ZrFeH2 (Cmmm, #65) | TPSS | magnetic moment 0.2 Bohr magnetons per atom
TiCl3, sheet, on the lattice of AlCl3 | DFT (LDA) | magnetic moment 0.2 Bohr magnetons per atom
Ni2AgCuPd2 (Amm2, #38) | DFT (PBEsol) (remark: doubtful) | magnetic moment 0.3 Bohr magnetons per atom
LiMnF3 (R-3c, #167) | DFT (r2SCAN) (remark: not the ground state) | magnetic moment 1.0 Bohr magnetons per atom
LiCrS2 (P-3m1, #164) | DFT (r2SCAN) (remark: not the ground state) | magnetic moment 0.7 Bohr magnetons per atom
MnTi2ZrO6 (R3) | DFT (PBEsol) (remark: doubtful) | magnetic moment 0.3 Bohr magnetons per atom
ReNiAs (F-43m, #216), on the lattice of ReNiSb | DFT (PBEsol) | magnetic moment 0.6 Bohr magnetons per atom
Li5VSi2O8 (C2) | DFT (r2SCAN) | magnetic moment 0.1 Bohr magnetons per atom
BaSrRu2O6 (Imm2, #44), -0.8% biaxial strain in the (001) plane | DFT (PBE) | magnetic moment 0.4 Bohr magnetons per atom
HfV (Pm-3m, #221) | DFT (PBE) (remark: not the ground state) | magnetic moment 1.2 Bohr magnetons per atom
Co10NiPd (P3m1, #156) | DFT (PBE) | magnetic moment 1.5 Bohr magnetons per atom
Mg3NiO4 (Pm-3m, #221) | DFT (LDA) | magnetic moment 0.0 Bohr magnetons per atom
RuMnCoSi (F-43m, #216) | DFT (r2SCAN) | magnetic moment 1.0 Bohr magnetons per atom; vs experimental value: RuMnCoSi (alloy, Fm-3m): saturation moment per atom = 0.98 μB (3 K, vibrating sample magnetometry)
NbVCo (Amm2, #38) | DFT (PBE) | magnetic moment 0.0 Bohr magnetons per atom
CoPtPdMn (Pmmm) | DFT (LDA) (remark: not the ground state) | magnetic moment 1.4 Bohr magnetons per atom
CoZn2WO6 (R3, #146) | PBE+U | magnetic moment 0.0 Bohr magnetons per atom